ZnMoN2 in P63mc, (11-20) surface, 4.3 Å film / HSEsol / theoretical band gap E_g 0.7 eV
BeCN2 in I-4m2, (100) surface, 14.8 Å film / DFT (PBEsol) / surface formation energy 0.5 J/m2
CaGeSr in P-62m, (10-10) surface, 6.9 Å thick layer / hybrid DFT (HSE06) / theoretical band gap E_g 0.0 eV
rhombohedral graphite (C), substitutional sulfur, 1 of 50 replaced / r²SCAN+rVV10 / ΔE_sub 4.0 eV
CoY₂Zn in P4/mmm, (110) surface, 4.8 Å thick layer / HSEsol / spin polarization ratio near the Fermi energy 1.44 % / largest atomic spin magnetic moment 1.671 μB
6R-CaSi₂ in R-3m / hybrid DFT (HSE06) / theoretical band gap E_g 0.0 eV [observed: band gap = 0 eV (6-layer polytype, metallic, no gap)]
WMo3Ge5Si3 in P4mm, neutral Ge-on-Si antisite (next to 1 Ge, 1 Mo, 4 Si and 4 W), 48-atom cell / r²SCAN+SOC / electronic DOS in a window of about ±0.4 eV centered on the Fermi energy 0.166 states/eV per atom
Hf₂N₃Zr₂ in C2/m, (110) surface, 9.2 Å thick layer / HSE12s+SOC / WF 3.4 eV